formula & symmetry & case & lab value & functional & remark & highest phonon wavenumber at q = 0 (without LO–TO splitting) [cm⁻¹] \\
\hline
BaCaBeSb2 & Cmc21 & +1.6% biaxial strain in the (100) plane, other dimensions held & - & PET-OMat-S (machine-learned potential) & without LO-TO splitting & 329 \\
Cu$_3$YP & I4mm & - & - & PET-OMAD-S (machine-learned potential) & without LO-TO splitting & 352 \\
GeAlSbSe & P3m1 & - & - & r2SCAN+D3(BJ) & without LO-TO splitting & 401 \\
Ti$_2$HfC$_3$ & P3m1 & - & - & GGA-PBEsol & without LO-TO splitting & 720 \\
RaLi$_2$GeSe$_4$ & I$\bar{4}$2m & biaxial ε$_∥$ = +0.8%, (001) plane & - & PET-MAD-S 1.6 (machine-learned potential) & without LO-TO splitting & 266 \\
RbCN & Pmmn & - & - & GGA-PBEsol & without LO-TO splitting & 2114 \\
InGa2Bi3 & I-4m2 & - & - & PET-OMAD-S (machine-learned potential) & without LO-TO splitting & 174 \\
Zn$_3$Mg$_2$SeTe$_4$ & R3m & - & - & PET-OMAD-S+D3(BJ) (machine-learned potential) & without LO-TO splitting & 320 \\
H$_5$NCl$_2$ & Imm2 & - & - & HSE06+D3 & without LO-TO splitting & 3344 \\
Pd$_6$ScSb & P4/mmm & - & - & PET-OMAD-S (machine-learned potential) & without LO-TO splitting & 212 \\
NbTaP$_2$ & Pmm2 & biaxial ε$_∥$ = -1.5%, (010) plane & - & GGA-PBEsol & without LO-TO splitting & 411 \\
Zr4ZnC2Sb & P-6m2 & - & - & GGA-PBEsol & without LO-TO splitting & 561 \\
In$_2$AuPd$_5$ & I4/mmm & - & - & PET-OMAD-S (machine-learned potential) & without LO-TO splitting & 198 \\
CuBa$_2$O$_2$F & R$\bar{3}$m & biaxial ε$_∥$ = -1%, (0001) plane & - & r2SCAN+D3(BJ)-ATM & without LO-TO splitting & 647 \\
Au$_2$Ge$_2$BiSb & Pm & -1% strain applied along the [001] axis & - & r²SCAN & without LO-TO splitting & 152 \\
Ti$_2$HfS$_6$ & P$\bar{3}$1m & biaxial ε$_∥$ = -1%, (0001) plane & - & rVV10 & without LO-TO splitting & 337 \\
BaS2 & Immm & - & BaS2 (C2/c): highest zone-centre phonon 474 cm⁻¹ (nanostructure, Raman) & MACE-MPA-0+D3(BJ) (machine-learned potential) & without LO-TO splitting & 451 \\
TaHfCo$_4$Si$_4$ & Cmmm & - & - & GGA-PBEsol & without LO-TO splitting & 560 \\
ScLu$_3$Se$_3$O$_4$ & Amm2 & - & - & SevenNet-l3i5 (machine-learned potential) & without LO-TO splitting & 499 \\
Zr2Si2TeSe & P4mm & +1% biaxial strain in the (110) plane & - & r²SCAN & without LO-TO splitting & 337 \\
Sn$_3$Hf$_2$S$_{10}$ & P$\bar{3}$m1 & under +5.4% shear between [11$\bar{2}$0] and [0001] & - & rVV10 & without LO-TO splitting & 338 \\
In$_4$CuAg & P4/mmm & - & - & HSE06 & without LO-TO splitting & 160 \\
AlCuRh & P$\bar{3}$m1 & - & - & HSE06 & without LO-TO splitting & 304 \\
NiCuW$_2$ & P4/mmm & - & - & HSE06 & without LO-TO splitting & 247 \\